{"formula": "Sc3Si2N3O4", "sg": "I-4m2", "case": "at 5 GPa", "xc": "DFT-PBEsol", "volume per atom [Å³ per atom]": 9}
{"formula": "gold (Au)", "sg": "#225", "case": "2 GPa", "xc": "TPSS", "volume per atom [Å³ per atom]": 17, "experiment": "Au (Fm-3m) at ambient pressure: volume 16.96 Å³/atom (diffraction)"}
{"formula": "Au2CSV", "sg": "#187", "xc": "SevenNet-0 (machine-learned potential)", "remark": "doubtful: it relaxed to a cell whose proportions differ from the given one's by over 8%", "volume per atom [Å³ per atom]": 17}
{"formula": "CdMgTe4Zn2", "sg": "#6", "xc": "DFT-PBEsol", "volume per atom [Å³ per atom]": 31}
{"formula": "Mo2S3Se", "sg": "Pmm2", "case": "+2.4% biaxial strain in the (010) plane", "xc": "PBE+D3(BJ)", "volume per atom [Å³ per atom]": 19}
{"formula": "ordered In0.25Ga0.75Te", "sg": "#156", "xc": "PBE+D3(BJ)", "volume per atom [Å³ per atom]": 31}
{"formula": "Ba3S7Zr2", "sg": "#139", "xc": "DFT-PBEsol", "volume per atom [Å³ per atom]": 26, "experiment": "volume 26.55 Å³/atom (295 K, diffraction)"}
{"formula": "AsGaIn3Sb3", "sg": "#25", "case": "uniaxial [010] strain of -0.8%", "xc": "PET-OMat-S (machine-learned potential)", "volume per atom [Å³ per atom]": 33}
{"formula": "N3Ti2Zr", "sg": "#71", "case": "uniaxial [010] strain of -2%", "xc": "PET-MAD-S 1.6 (machine-learned potential)", "volume per atom [Å³ per atom]": 10}
{"formula": "CuOSY", "sg": "#25", "case": "ε_biax = +2.4% in the (001) plane", "xc": "DFT-PBE", "volume per atom [Å³ per atom]": 18}
{"formula": "AlNbO6Pb2", "sg": "#25", "xc": "SevenNet-l3i5 (machine-learned potential)", "volume per atom [Å³ per atom]": 13}
{"formula": "Re2Cr", "sg": "P-3m1", "xc": "LAK", "volume per atom [Å³ per atom]": 14}